Computed values

HSE06 run on trigonal CuScS₂ [P3m1] finished: calculated bandgap energy = 1.84 eV [experimental value: band gap 2.05 eV (powder, diffuse reflection spectroscopy)]